Calculated properties

* NbNi$_4$ (I4/m): r²SCAN+rVV10 density of states within about 0.2 eV of the Fermi level 1.140 states/eV per atom
* HgTl$_2$PbBr$_4$ (C2/m), ε$_{biax}$ = -1% in the (100) plane: WC computed smallest direct gap 2.100 eV
* CeAuGe (P63mc), -1.6% biaxial strain in the (11-20) plane: r²SCAN spin polarisation near the Fermi level 96.59 %, largest spin moment on one atom 0.752 μB [expt.: unstrained CeAuGe (P63mc): ordered moment = 1.1 μB (for Ce, neutron powder diffraction)]
* Ni$_2$Ti$_3$O$_8$ (C2/m): r²SCAN hole mass (harmonic mean over directions) 1.180 m_e, largest spin moment on one atom 1.655 μB